{"compound": "alpha-boron(0001) surface", "space_group": "R-3m", "system": "12.5 Å film", "experiment": "B (β-rhombohedral, R-3m): work function 4.3 eV (intrinsic, approximate)", "method": "TPSS", "E_vac − E_F [eV]": 4.74}
{"compound": "zirconium tin selenide ZrSnSe₄", "space_group": "P2/m", "method": "PBE+D3(BJ)", "average layer-to-layer distance [angstrom]": 5.971}
{"compound": "FeTeS", "space_group": "Pmn2₁", "method": "MS2", "remark": "doubtful: it includes the strain energy of another functional's geometry", "E_f [eV atom⁻¹]": -0.42}
{"compound": "TaWS4", "space_group": "Pmma", "method": "PBE+rVV10L", "N(E) within ~0.4 eV of E_F [states/eV per atom]": 0.405}
{"compound": "NiAs-type PtPb(10-10) surface", "system": "11.2 Å film", "method": "PBE", "remark": "doubtful: it includes the strain energy of another functional's geometry", "surface energy σ [J/m2]": 0.62}
{"compound": "CdSnO₃ (cadmium metastannate)", "system": "film, in (0001) orientation,, about 15 Å thick (on the ordered crystal's own axes), with Sr for the outermost Cd", "method": "PBE+D3", "ionization potential (IP) [eV]": 3.10}
{"compound": "Ge3Si3N8", "space_group": "Cc", "method": "PBE", "E_f [eV atom⁻¹]": -0.52}
{"compound": "Nb₄CN₂", "space_group": "I-4m2", "system": "neutral vacant N site (site 1 of 2), 35-atom cell", "method": "PBEsol", "average nearest-neighbor outward relaxation at the defect site [angstrom]": 0.037, "max. displacement of host atoms [angstrom]": 0.040}
{"compound": "indium aluminum phosphide InAl₂P₃", "space_group": "Imm2", "system": "(010) slab, 17.8 Å film", "method": "HSE06", "theoretical band gap [eV]": 1.66}
{"compound": "Be2Co4GaGe", "space_group": "R-3m", "system": "(11-20) surface, 3.8 Å film", "method": "PBE", "E_vac − E_F [eV]": 4.43}
{"compound": "Sn₄S₅Se₃", "space_group": "Pm", "system": "neutral Se antisite on the Sn site (site 3 of 4), 24-atom cell", "experiment": "undoped SnS1.25Se0.75 (alloy, P-3m1): optical gap 1.71 eV (300 K, piezoreflectance)", "method": "LAK", "theoretical widest gap in the density of states around E_F [eV]": 1.074, "theoretical energy gap between occupied and unoccupied states [eV]": 1.074}
{"compound": "Bi₂InSbTe₆", "space_group": "Pm", "system": "freestanding sheet, 2 layers", "method": "HSE06", "remark": "doubtful", "conduction band minimum below the vacuum level [eV]": 4.71}
{"compound": "indium aluminum gallium nitride In₃AlGa₂N₆", "space_group": "C2/m", "method": "PBEsol", "remark": "doubtful", "electron effective mass m* [m_e]": 0.27}
{"compound": "Hf₂ZrMoPb₂ intermetallic", "space_group": "C2/m", "system": "neutral Zr antisite on the Pb site, 36-atom cell", "method": "PBEsol", "N(E) within ~0.4 eV of E_F [states/eV per atom]": 0.688}
{"compound": "t-zirconia(100) surface", "system": "9.0 Å film", "experiment": "ZrO2 (tetragonal, P42/nmc): smallest direct gap 5.87 eV (film, nanostructure, 5 nm layers in Al2O3 nanolaminate, Al2O3 absorption subtracted, optical transmission and reflection)", "method": "PBE0@PBE", "theoretical minimum direct band gap [eV]": 5.717}
{"compound": "dhcp Co", "space_group": "P63/mmc", "system": "(0001) surface, 6.0 Å film", "experiment": "Co (hcp, P63/mmc): work function 5.1 eV ((0001) face, 300 K, photoemission)", "method": "r2SCAN", "E_vac − E_F [eV]": 5.08}
{"compound": "B2 TiCo", "space_group": "Pm-3m", "system": "(110) surface, 8.4 Å film", "method": "PBE", "N(E) within ~0.2 eV of E_F [states/eV per atom]": 0.836, "spin polarisation of the electronic states near the Fermi level [%]": 20.32, "maximum site-projected spin moment [μ_B]": 0.634}
{"compound": "tantalum vanadium oxide TaVO₅", "space_group": "Pnma", "system": "Ta-site Sn, 1 in 4", "method": "SCAN", "remark": "doubtful: it includes the strain energy of another functional's geometry", "substitutional energy [eV]": 6.93}
{"compound": "θ-alumina(001) surface", "system": "16.5 Å film", "method": "PBE", "ionization potential (IP) [eV]": 6.54}
{"compound": "ScVSi2", "space_group": "Pmn21", "system": "(100) surface, 7.2 Å film", "method": "TPSS", "remark": "doubtful: it includes the strain energy of another functional's geometry", "surface energy σ [J/m2]": 1.80}
{"compound": "TiCuAl₂ intermetallic", "space_group": "P4/mmm", "method": "PET-MAD-S 1.6 (machine-learned potential)", "G_VRH [GPa]": 68.99, "VRH-averaged elastic modulus E [GPa]": 173.3, "C11 [GPa]": 196.4, "C12 [GPa]": 54.28, "C13 [GPa]": 100.4, "C33 [GPa]": 162.6}
{"compound": "copper manganese arsenide CuMnAs", "space_group": "P4/nmm", "system": "(100) slab, 8.9 Å film", "method": "PBEsol", "remark": "not the ground state", "N(E) within ~0.2 eV of E_F [states/eV per atom]": 0.632, "spin polarisation of the electronic states near the Fermi level [%]": -9.34, "maximum site-projected spin moment [μ_B]": 3.130}
{"compound": "TaNbP2", "space_group": "Pmm2", "system": "(010) surface, 8.3 Å film", "method": "PBEsol", "E_vac − E_F [eV]": 4.80}
{"compound": "rutile iridium oxide", "system": "O-site H, 1 in 16", "method": "PBEsol", "N(E) within ~0.4 eV of E_F [states/eV per atom]": 0.475}